Simulation summary

Formula  Space group  Method  Remark  Result  experiment
Rb6Cd8O11  C2/c, no. 15  r²SCAN  -  calculated energy band gap 1.24 eV  -
wurtzite CdS  -  optB86b-vdW  -  average volume per atom 25.3 Å3/atom  volume 25.12 Å³/atom (diffraction)
K2PtCl6-type Rb2TeCl6  -  HSE  -  calculated minimum direct band gap 3.45 eV  -
WSCl4  I4/m, no. 87  r2SCAN+rVV10  -  calculated minimum direct band gap 1.00 eV  -
Y3Ag2Al7  R-3m  r²SCAN  -  enthalpy of formation -0.50 eV atom⁻¹  -
BaTl4As2  Cmmm, no. 65  r2SCAN+rVV10, for the best-conducting or the mean polarisation  above a zero of ε1 at 1.13 eV that is too damped to count  first plasmon energy Ep (best-conducting or mean polarisation) 10.82 eV  -
RuOsO2Br4  C2/m, no. 12  r2SCAN, from the optical spectrum  -  Drude plasma energy ħω_p 4.11 eV  -
K2CdP2O7  C2/c, no. 15  HSE  -  calculated energy band gap 5.92 eV  -
BaGeTeO6  P312  r²SCAN  -  enthalpy of formation -1.96 eV atom⁻¹  -
Ag2HgI4  I-4, no. 82  HSE06+D3  -  calculated energy band gap 2.24 eV  Ag2HgI4 (I-4): band gap 2.45 eV (nanostructure, diffuse reflectance)
Sc2(CN2)3  C2/m, no. 12  r²SCAN  -  crystallographic density Dx 2.31 g/cm3; cohesive energy (E_coh) 6.24 eV atom⁻¹  -
Hf2NH2  P-3m1, no. 164  r²SCAN  -  enthalpy of formation -1.07 eV atom⁻¹  -